Computed values

titanium dioxide-II | PBEsol+U | theoretical energy band gap: 2.84 eV; vs measured: TiO2 (Pbcn): band gap 3.18 eV (powder, nanostructure, valence-loss EELS and UV-VIS diffuse reflectance)